N1 O1 V1 Y1 (space group No. 123) | mTASK | maximum local spin moment: 2.663 Bohr magnetons
SrMnF6 (space group P312), on the lattice of CaMnF6 | WC | maximum local spin moment: 2.664 Bohr magnetons
Ag1 Br6 Mn1 Sn1 Tl1 (space group No. 146) | DFT-LDA | maximum local spin moment: 4.144 Bohr magnetons
Co1 O6 Ru1 Sr1 (space group No. 149) | DFT (r2SCAN) | maximum local spin moment: 1.088 Bohr magnetons
Mn1 O6 Pb1 W1 (space group No. 149), constrained to the BaMnWO6 lattice | WC | maximum local spin moment: 2.686 Bohr magnetons
B2 Cr1 Ga1 O6 (space group No. 148), uniaxially strained by +0.75% along [0001] | hybrid DFT (HSE06) | maximum local spin moment: 2.882 Bohr magnetons
TiCu3 (space group Pm-3m) | hybrid DFT (HSE06) | maximum local spin moment: 1.498 Bohr magnetons
LaFeO3 (space group R-3c), spins up-down-up-down | hybrid DFT (HSE06) (remark: doubtful) | maximum local spin moment: 2.608 Bohr magnetons [lab value: LaFeO3 (orthorhombic perovskite, Pnma): ordered moment 4.6 μB (for Fe)]
Cr3 Pb3 S1 Te5 (space group No. 8) | hybrid DFT (HSE06) | maximum local spin moment: 3.847 Bohr magnetons
F5 Fe1 Rb2 (space group No. 123), uniaxially strained by +3% along [001] | TASK | maximum local spin moment: 4.342 Bohr magnetons [lab value: unstrained F5 Fe1 Rb2 (Pnma): ordered moment 3.5 μB (for Fe, extrapolated to 0 K)]
Cu1 O8 S2 Zn1 (space group No. 12), ε_biax = +2.25% in the (001) plane, all other strains zero | hybrid DFT (HSE06) | maximum local spin moment: 0.817 Bohr magnetons | total energy per atom referenced to zero strain: 6.737 meV/atom | mean biaxial stress (tension positive): 3.984 GPa
Cr5 Ir1 (space group No. 123), under an applied pressure of 2 GPa | DFT (PBEsol) (remark: doubtful) | maximum local spin moment: 0.350 Bohr magnetons
1T-Gd2CCl2 | HISS | maximum local spin moment: 7.010 Bohr magnetons
Al2 Cr1 Ni3 (space group No. 65), moments aligned in the same direction | DFT-LDA | maximum local spin moment: 2.235 Bohr magnetons
Cr1 Se2 Te4 W2 (space group No. 156), ferromagnetic order | hybrid DFT (HSE06) | maximum local spin moment: 3.155 Bohr magnetons
Ag1 Ca2 Co1 Cu1 O2 S2 (space group No. 119) | hybrid DFT (HSE06) (remark: doubtful: the run may have ended in a false, metastable or unconverged electronic or spin state) | maximum local spin moment: 0.932 Bohr magnetons
double perovskite Ba2LuRuO6, input structure in space group P-1 | hybrid DFT (HSE06) (remark: not the ground state) | maximum local spin moment: 2.141 Bohr magnetons | total-energy difference E − E_Fm-3m: 0.00 meV/atom [lab value: ordered moment 2.43 μB (powder, for Ru, 5 K, elastic neutron scattering)]
BaMgMnO4 (space group I4mm) | DFT (r2SCAN) | maximum local spin moment: 2.731 Bohr magnetons
Pr2 S2 Te1 (space group No. 139) | DFT-LDA | maximum local spin moment: 2.018 Bohr magnetons
Hf6MnAsP (space group P-6), spins alternating (0001) planes | DFT (PBEsol) (remark: doubtful) | maximum local spin moment: 0.000 Bohr magnetons | energy relative to the FM-initialized state: 22.12 meV per Mn atom
CsTmO2 (space group R-3m) | HSEsol | maximum local spin moment: 1.940 Bohr magnetons
Br1 La1 Ni1 O6 (space group No. 149) | mBEEF (remark: not the ground state) | maximum local spin moment: 1.636 Bohr magnetons
C4H12Br4FeP (space group No. 216), (001) plane strained biaxially by +1% | r2SCAN+D3(BJ) | maximum local spin moment: 3.861 Bohr magnetons | total energy per atom referenced to zero strain: 0.154 meV/atom | mean biaxial stress (tension positive): 0.167 GPa
Li2 Mn1 Se4 Zr1 (space group No. 10), AFM, alternating (100) planes | hybrid DFT (HSE06) | maximum local spin moment: 4.487 Bohr magnetons
NaNiTl2F6 (space group I4/mmm), on the lattice of NaPdTl2F6 | SOGGA | maximum local spin moment: 0.765 Bohr magnetons
CrAlF6 (space group Fm-3m), on the lattice of MoAlF6 | DFT-LDA | maximum local spin moment: 2.750 Bohr magnetons
Cl3 Np1 (space group No. 176), uniaxially strained by +1.5% along [0001] | MS0 | maximum local spin moment: 3.972 Bohr magnetons | total energy per atom referenced to zero strain: 0.709 meV/atom | axial stress under uniaxial loading (tensile positive): 0.601 GPa
Cu2 Fe1 Ga1 O4 (space group No. 187) | DFT (r2SCAN) | maximum local spin moment: 4.031 Bohr magnetons
Cs3FeO4 (space group I4/mmm) | DFT (PBEsol) | maximum local spin moment: 2.888 Bohr magnetons
Ba2 Os1 P2 (space group No. 139), under an applied pressure of 4 GPa | DFT (PBEsol) | maximum local spin moment: 0.251 Bohr magnetons
Mg2 Ni1 O3 (space group No. 164) | PBEsol+SOC | maximum local spin moment: 1.523 Bohr magnetons | maximum absolute site-resolved orbital moment m_orb: 0.134 Bohr magnetons
Mn1 O6 Ra1 Se1 (space group No. 149), under an applied pressure of 6 GPa | BEEF-vdW | maximum local spin moment: 2.672 Bohr magnetons